[DFT-r2SCAN] Mn23C6 (Fm-3m), at 3 GPa (remark: doubtful): V/N = 10 Å3/atom [experiment: Mn23C6 (Fm-3m) at ambient pressure: volume = 10.25 Å³/atom (298 K, diffraction)]